Simulation summary

Ir2TlPb2 (P-3m1), -1.2% uniaxial strain along [0001] / PBEsol / density of states at the Fermi level: 0.337 states/eV per atom / energy relative to the unstrained cell: 0.757 meV/atom / uniaxial stress, positive in tension: -0.961 GPa
indium aluminum antimonide (InAl2Sb3) (#44) / r2SCAN / energy of formation: -0.25 eV/atom
ordered BaZr0.5Ti0.5O3 (#123), +2.4% shear deformation between [100] and [001] / PBE / hole mass (harmonic mean over directions): 1.196 m_e
Mn2SbVO6 (P-1) / PBE+U / net moment: 0.00 μB/atom
B2 cobalt aluminide (#221) / MACE-MPA-0 (machine-learned potential) / volume: 11.6 Å³/atom
alpha-Ga2O3 (R-3c), +1.6% biaxial strain in the (0001) plane / PBEsol / volume: 9.9 Å³/atom; vs experiment: unstrained Ga2O3 (C2/m): volume 10.44 Å³/atom (273 K, diffraction)
beta-tin Ge (I41/amd) / rev-vdW-DF2 (remark: without LO-TO splitting) / top optical phonon: 154 cm-1; vs experiment: Ge (diamond type, Fd-3m): highest zone-centre phonon 301 cm⁻¹ (Raman scattering)
ordered In0.5Al0.5N (#123) / HSE06@PBE / calculated smallest direct gap: 3.547 eV; vs experiment: In0.5Al0.5N (alloy, wurtzite, P63mc): optical gap 2.56 eV (film, sputtered on sapphire, degenerate n-type 10^20-10^21 cm-3, Burstein-Moss shifted)
chromium tantalum nitride (CrTaN2) (#8) / r2SCAN (remark: not the ground state; doubtful: it includes the strain energy of another functional's geometry) / energy of formation: -0.65 eV/atom
zirconium tin platinum sulfide (Zr2SnPtS8) (#15) / PBEsol (remark: doubtful) / hole mass (harmonic mean over directions): 0.704 m_e
LaPIn2O6 (#164) / MACE-MPA-0+D3(BJ) (machine-learned potential) / bulk modulus: 124 GPa
Cr2SeO4F2 (#15) / PBE+U / volume: 13.7 Å³/atom